DFT results

K2SnTeO6 in R3, neutral K vacancy (site 2 of 2), 40-atom cell, from the pure elements by HSE06 (remark: doubtful: it includes the strain energy of another functional's geometry) => formation energy 5.43 eV
NbGe in P213, (001) surface, 10.2 Å film by r²SCAN+SOC => electronic density of states near the Fermi level (within about 0.2 eV) 0.438 states/eV per atom
(110) chalcopyrite ZnSiSb2 surface, 10.7 Å film by r²SCAN+D4 => surface energy 0.73 J m-2
(10-11) OsTlO3 surface in R-3, 9.0 Å film by SCAN+rVV10 => electron affinity χ 3.63 eV
TiTaMoIr in F-43m by PET-MAD-S 1.6 (machine-learned potential) (remark: without LO-TO splitting) => highest optical phonon frequency at Γ 238 cm-1
BaRuO3 in P6_3mc, iron on the ruthenium site, 16.7% Fe by r²SCAN (remark: doubtful: the cells may be in different spin or electronic states, so their differences needn't come from the stated change) => electronic density of states near the Fermi level (within about 0.4 eV) 0.389 states/eV per atom, spin polarization near EF 3.48 %, total spin magnetic moment of the cell 0.334 Bohr magnetons, maximum spin magnetic moment on a single atom 2.035 Bohr magnetons
BaTa4O6 in P4/mmm, Zr substituting for Ba, 1 in 4 by r²SCAN => unit cell dimension a 4.188 Å, unit-cell parameter c 8.155 Å, average distance from the dopant site to its 12 nearest neighbors 2.775 Å, ΔV_atom/V_atom -0.090 %
Sc2MnCo2Al in C2/m by PET-OMat-S (machine-learned potential) => bulk modulus 104 GPa
CdZnSe2 in I-42d, neutral selenium self-interstitial, 32-atom cell by M06 => calculated largest eigenvalue gap in the neighborhood of the Fermi level 1.993 eV, calculated energy gap between occupied and unoccupied states 1.993 eV; vs experiment: undoped CdZnSe2 (alloy, F-43m): band gap 2.1 eV (experimental value quoted from Adachi's 2009 compilation)
(11-20) BaSrBiAt surface in R3m, 5.0 Å film by r²SCAN+D4+SOC (remark: doubtful: it includes the strain energy of another functional's geometry) => surface energy 0.47 J m-2
Pb2SeTe in Pmn21 by PBEsol => calculated electronic band gap 0.31 eV; vs experiment: PbSe0.5Te0.5 (alloy, Fm-3m): band gap 0.3 eV (300 K, optical gap)
Hf5NbRu4 in P4/mmm by optB88-vdW => electronic density of states near the Fermi level (within about 0.2 eV) 0.470 states/eV per atom
LaNi2Ga, (10-10)-cut slab, about 11 Å thick (on the ordered crystal's own axes), with Y for the outermost La by PBEsol => average nearest-neighbor distance 2.485 Å, separation of the outermost nuclei along the surface normal 9.205 Å, substituent–host nearest-neighbor distance in the film 2.736 Å
antiperovskite Sr3SnO by r²SCAN (remark: doubtful: so small a gap may close between the k-points) => calculated electronic band gap 0.04 eV
Ni2Pt2TiSi3 in P2 by HSE06 (remark: doubtful: it includes the strain energy of another functional's geometry) => E_f -0.54 eV atom⁻¹
(110) Hf4ZrCo5 surface in P4/mmm, 8.8 Å film by HISS => calculated electronic band gap 0.00 eV